Computed values

* Sr₃SiO₅ (P4/ncc), site: Sr1: an estimate of Ce³⁺'s light (r2SCAN+U ΔSCF and a learned potential's force constants, scaled to measurement) estimated Eem (Ce³⁺, 5d→4f) 2.57 eV
* Ba2LuH3O2 (Cccm): an estimate of Ce³⁺'s light (PBEsol ΔSCF and a learned potential's force constants, scaled to measurement) estimated Eem (Ce³⁺, 5d→4f) 1.92 eV